Simulation summary

Dy2ScAlTeSe5 [Cm] | HSE06 (remark: 4f levels left out) | computed minimum vertical gap between the valence and conduction bands 0.97 eV
Nb5Co4CuAl2Ge3 [I-4m2] | HSE06 | computed minimum vertical gap between the valence and conduction bands 0.31 eV
GaAlI4 [P2_12_12_1] | r2SCAN | computed minimum vertical gap between the valence and conduction bands 3.62 eV
scandium tantalate [C2/m] | r²SCAN0 | computed minimum vertical gap between the valence and conduction bands 7.02 eV | density 5.95 g/cc | formation energy with respect to competing phases 33 meV/atom
monazite-type calcium sulphate | HSE06 | computed minimum vertical gap between the valence and conduction bands 7.87 eV
CuMgAuGeTe4 [I-4] | HSE06+D3 | computed minimum vertical gap between the valence and conduction bands 0.90 eV | density 6.38 g/cc | formation energy with respect to competing phases 67 meV/atom
In2GeCl6 [Fm-3m] | HSE06 | computed minimum vertical gap between the valence and conduction bands 3.04 eV | computed Eg (with SOC) 1.77 eV
arsenic(III) sulfide [P2_1] | HSE06 | computed minimum vertical gap between the valence and conduction bands 2.56 eV | computed Eg (with SOC) 2.55 eV [experimental value: As2S3 (amorphous): optical gap 2.4 eV (Tauc gap, bulk glass, approximate); As2S3 (phase not stated): smallest direct gap 2.8 eV (single crystal, absorption)]
MgZn3Si3As6Se [R3] | r²SCANh | computed minimum vertical gap between the valence and conduction bands 2.36 eV | density 4.48 g/cc
InAl4N5 [Pna2_1] | HSE06 | computed minimum vertical gap between the valence and conduction bands 4.22 eV | computed Eg (with SOC) 4.22 eV | density 4.33 g/cc | formation energy with respect to competing phases 33 meV/atom [experimental value: Al0.8In0.2N (alloy, P63mc): band gap 4.24 eV (film, along c, 300 K, spectroscopic ellipsometry), band gap 4.44 eV (film, in the basal plane, 300 K, spectroscopic ellipsometry)]
Bi2MgO2F4 [Pbca] | HSE06 | computed minimum vertical gap between the valence and conduction bands 4.44 eV | density 7.70 g/cc | formation energy with respect to competing phases 0 meV/atom
MgZn3Sb8O16 [C222] | HSE06 | computed minimum vertical gap between the valence and conduction bands 3.48 eV
Li2SrTiS4 [I-42m] | HSE06 | computed minimum vertical gap between the valence and conduction bands 2.93 eV
CaAgTeF [P4/nmm] | r2SCAN | computed minimum vertical gap between the valence and conduction bands 1.84 eV
delafossite silver indium oxide [R-3m] | HSE06 | computed minimum vertical gap between the valence and conduction bands 2.54 eV | computed Eg (with SOC) 1.62 eV | density 7.14 g/cc | formation energy with respect to competing phases -30 meV/atom [experimental value: smallest direct gap 3.0 eV (3-layer polytype, powder, diffuse reflectance), band gap 1.92 eV (α, delafossite)]
KMgAlAs2 [Cccm] | HSE06 | computed minimum vertical gap between the valence and conduction bands 2.30 eV | density 3.08 g/cc | formation energy with respect to competing phases -17 meV/atom